Simulation summary

Within PBEsol, Al4PAsSb2 (P3m1, No. 156) is found to have a lowest zone-center optical phonon frequency (negative if imaginary) of 38.97 cm⁻¹.
Sn2CdMgO6 (R3, No. 146) (ε_biax = +2% in the (0001) plane) was studied in PBE+D3, where its calculated band gap Eg equals 1.30 eV.
HgZnSeTe (P3m1, No. 156) was studied in r2SCAN (remark: without LO-TO splitting), where its top zone-centre optical mode equals 174 cm⁻¹.
indium arsenide (P63mc, No. 186) (in the InSb lattice) was studied in PBE, where its bulk modulus K equals 15 GPa. Experimentally, unstrained InAs (F-43m) has a bulk modulus of 61 GPa.
GeVN2F2 (Pm) was studied in PET-OMat-S (machine-learned potential), where its atomic volume equals 11.6 Å³/atom.
Within PET-OMat-S (machine-learned potential), CoIr3 (Cmmm, No. 65) (ε_biax = +0.75% in the (001) plane) is found to have an E_strain of 2.563 meV atom⁻¹ and an average in-plane stress (σxx + σyy)/2 (tensile > 0) of 3.941 GPa.
K3NbO8 (I-42m) was studied in SCAN, where its calculated band gap Eg equals 3.32 eV.
BaScInSi2 (Cmmm) (-1.2% biaxial strain in the (001) plane) was studied in PBE, where its length of lattice vector a equals 10.85 angstrom, its lattice parameter b equals 11.91 angstrom, its unit cell dimension c equals 3.866 angstrom, its mass density equals 4.699 g/cc, its avg. NN distance rNN equals 2.776 angstrom and its shortest center-to-vertex distance in the Sc coordination polyhedron equals 2.767 angstrom.
PbVCs2Cl6 (Fm-3m, No. 225) was studied in PET-OMat-S (machine-learned potential), where its atomic volume equals 31.2 Å³/atom.
TiZr2HfO8 (P2, No. 3) ([010], [001] shear strain component = +1.5%) was studied in r2SCAN, where its E_strain equals 0.455 meV atom⁻¹ and its shear component of the stress tensor equals 0.717 GPa.
ordered Ge0.5Si0.5S2 (I-4, No. 82) was studied in PBEsol, where its bulk modulus K equals 24 GPa.
Within PBE0@PBE, a 2D sheet of BiSbSe3 (remark: doubtful) is found to have an electron affinity (EA) of 4.68 eV.
InScO3 (Cm, No. 8) was studied in PBEsol, where its atomic volume equals 12.6 Å³/atom.
Within PBE, Bi2SnTe4 (Cccm, No. 66) is found to have a mass density of 6.884 g/cc, an avg. NN distance rNN of 3.152 angstrom, a length of lattice vector a of 8.950 angstrom, a lattice parameter b of 12.59 angstrom and a unit cell dimension c of 8.968 angstrom. In experiments on Bi2SnTe4 (trigonal, R-3m), the density is 7.49 g/cm³ (calculated from lattice parameters).
PdFe2MnB2 (Cmm2, No. 35) was studied in SevenNet-l3i5 (machine-learned potential), where its atomic volume equals 10.0 Å³/atom.
Within PBEsol, ordered Mg0.8Cd0.2O (I4/mmm, No. 139) (in the Mg4ZnO5 lattice) is found to have an orientationally averaged effective hole mass (harmonic average) of 0.572 mₑ.
Within PET-OMat-S (machine-learned potential), Zn2Cd3MgS6 (P3m1, No. 156) (-1.5% strain applied along the [1-100] axis) is found to have an atomic volume of 23.5 Å³/atom.
Within LDA, ordered Ti0.5Zr0.5N (P-6m2, No. 187) is found to have a calculated band gap Eg of 0.00 eV.
BiCuF4 (R-3m, No. 166) (at 10 gigapascals) was studied in r2SCAN, where its atomic volume equals 12.6 Å³/atom.
Within LDA, AlScLa2O6 (C2/m, No. 12) is found to have a formation energy from the elements of -3.85 eV per atom.
Pb2ScSbO6 (P4/mmm, No. 123) (ε_biax = +1.2% in the (100) plane) was studied in r²SCAN+rVV10, where its electron effective mass equals 0.30 mₑ.
Within r2SCAN, YGaIn2N4 (Pm, No. 6) is found to have an atomic volume of 15.0 Å³/atom.
Within PBE+D3(BJ), Sn3S2Se4 (R3, No. 146) (at 0.5 gigapascals) is found to have a length of lattice vector a of 6.538 angstrom, a unit cell dimension c of 17.63 angstrom, a mass density of 5.619 g/cc, an avg. NN distance rNN of 2.651 angstrom, a shortest center-to-vertex distance in the S coordination polyhedron of 2.608 angstrom and a distance from S to its farthest first-shell neighbor of 2.611 angstrom.
Within LDA, ordered Zr0.5Ti0.5 (Pm-3m, No. 221) is found to have an electronic DOS in a window of about ±0.2 eV centered on the Fermi energy of 2.171 states/eV per atom and a mean magnitude of the group velocity on the Fermi surface of 3.069 10⁵ m/s.
Within PBEsol, Pt3Fe5 (Im-3m, No. 229) is found to have an atomic volume of 13.3 Å³/atom.
Ni4Pt4Ge3Si5 (Pm, No. 6) (+3.6% strain applied along the [010] axis) was studied in PBEsol, where its atomic volume equals 14.0 Å³/atom.
Within r2SCAN, Ti2HfSr3O9 (P4/mmm, No. 123) (ε_biax = +1.6% in the (110) plane) is found to have an out-of-plane strain normal to (110) of -1.010 %.
Within PBE, SnIn3Cu4 (Pmm2, No. 25) is found to have an atomic volume of 18.4 Å³/atom.
Li2TaNbO6 (R-3) (-1.2% uniaxial strain along [0001]) was studied in PBEsol, where its mean lateral strain ε_lat equals 0.390 %.
delta′-dititanium nitride (ε_biax = -1.5% in the (001) plane) was studied in PET-OMAD-S (machine-learned potential), where its atomic volume equals 12.1 Å³/atom. In the lab, unstrained Ti2N (I41/amd) shows a volume of 12.58 Å³/atom (diffraction).
Ta2ZrC3 (P-3m1, No. 164) (+1.6% strain applied along the [0001] axis) was studied in PBEsol, where its atomic volume equals 11.6 Å³/atom.
Within r2SCAN, 3C-aluminum nitride is found to have a formation energy from the elements of -1.67 eV per atom. Experiment gives AlN (hexagonal, P63mc) a formation enthalpy of -318.6 kJ/mol.